Simulation summary

Compound, Space group, System, Method, Remark, Result, measured
hcp cadmium metal, -, -, r2SCAN, doubtful, mean Fermi speed 15.00 10⁵ m/s, -
hexagonal PbCu3, P-6m2, -, PBEsol+D3, doubtful, mean Fermi speed 8.076 10⁵ m/s, -
hexagonal manganese(II) telluride, P63/mmc, +2% uniaxial strain parallel to [11-20], PBEsol, not the ground state, "mean Fermi speed 3.341 10⁵ m/s; spin polarization P close to the Fermi level -36.80 %; largest single-site spin moment (m_max) 3.515 μ_B; E(ε) − E(0) 1.567 meV atom⁻¹; uniaxial stress (+ tensile, − compressive) 1.208 GPa", "MnTe (P63/mmc): ordered moment = 4.62 μB (for Mn, at 2 K, by neutron diffraction, on a single crystal)"
rhombohedral PbBeSTe, R3m, -, vdW-DF-cx, -, mean Fermi speed 11.46 10⁵ m/s, -
1T-titanium diselenide, -, under biaxial strain of +2% in the (0001) plane, LDA, -, mean Fermi speed 3.937 10⁵ m/s; E(ε) − E(0) 5.920 meV atom⁻¹; ⟨σ_∥⟩ (tension positive) 2.781 GPa, -
trigonal GaInNAs, P3m1, -, LDA (VWN), doubtful, mean Fermi speed 3.629 10⁵ m/s, -
orthorhombic CuSb2Au, Cmmm, -, PBE, doubtful, mean Fermi speed 11.36 10⁵ m/s, -
CuAu, P4/mmm, on the lattice of CuIn, PBEsol+D3(BJ), doubtful, mean Fermi speed 9.322 10⁵ m/s, -
InTe, P63/mmc, -, PBE+D3(BJ), doubtful, mean Fermi speed 7.126 10⁵ m/s, -
tetragonal MoTaN2, P4/mmm, -, TPSS, doubtful, mean Fermi speed 5.786 10⁵ m/s, -
orthorhombic AgPt3, Cmmm, -1.5% uniaxial strain parallel to [001], r2SCAN, doubtful, mean Fermi speed 5.060 10⁵ m/s, -
cubic niobium mononitride, -, -, PBE, -, mean Fermi speed 8.597 10⁵ m/s; total energy with respect to the P63/mmc structure 155.2 meV atom⁻¹, -
monoclinic tellurium, C2/m, -, PBE+D3(BJ), -, mean Fermi speed 8.955 10⁵ m/s; G_H 10.42 GPa; Hill-averaged Young's modulus 29.22 GPa; Poisson's ratio from the Hill-averaged bulk and shear moduli 0.402; polycrystalline longitudinal elastic wave velocity v_l 3.054 km/s; transverse sound velocity v_t of the polycrystalline aggregate 1.236 km/s, "Te (P3121): shear modulus = 16.7 GPa (polycrystal, 298 K), Young's modulus = 41 GPa, longitudinal speed of sound = 2610 m/s; Te (P3221): transverse speed of sound = 1.41 km/s (polycrystal, 98% dense, ultrasonic pulse-echo); Te (hexagonal, P3121): Poisson's ratio = 0.33"
BiSi3, Im-3m, +2% biaxial strain in the (001) plane, LDA (VWN), doubtful, mean Fermi speed 8.776 10⁵ m/s, -
tetragonal AlInZn, P4mm, -, r2SCAN, doubtful, mean Fermi speed 10.14 10⁵ m/s, -
L12 Fe3Ni, Pm-3m, -2.4% biaxial strain in the (111) plane, PBE, doubtful, mean Fermi speed 2.478 10⁵ m/s, -
rhombohedral ScGdTe2, R-3m, "uniaxial ε_[1-100] = +1.6%, ε_⊥ = 0", PBEsol, -, "mean Fermi speed 2.855 10⁵ m/s; largest single-site spin moment (m_max) 6.670 μ_B; E(ε) − E(0) 1.988 meV atom⁻¹; uniaxial stress (+ tensile, − compressive) 1.549 GPa", -
hcp nickel, -, -, PBE, doubtful, mean Fermi speed 2.073 10⁵ m/s, -
trigonal platinum ditelluride, P-3m1, -, r2SCAN+rVV10, doubtful, mean Fermi speed 5.276 10⁵ m/s, -
cubic CoTi, Pm-3m, -, PBEsol, not the ground state, mean Fermi speed 3.224 10⁵ m/s; spin polarization P close to the Fermi level 16.33 %; largest single-site spin moment (m_max) 0.750 μ_B; total energy with respect to the P-6m2 structure -369.3 meV atom⁻¹, -
L12 AuPd3, -, -, PBE, doubtful, mean Fermi speed 2.461 10⁵ m/s, -
Mn2SSe, P-6m2, at 5 GPa, PBE, -, mean Fermi speed 2.376 10⁵ m/s; largest single-site spin moment (m_max) 2.954 μ_B, -
trigonal MoTiN2, P-3m1, lattice fixed to that of ZrMoN2, PBEsol, -, mean Fermi speed 3.319 10⁵ m/s, -
MgAgAs-type NiErSb, -, under biaxial strain of -0.75% in the (001) plane, LDA, -, mean Fermi speed 0.435 10⁵ m/s; spin polarization P close to the Fermi level -93.68 %; largest single-site spin moment (m_max) 2.583 μ_B, -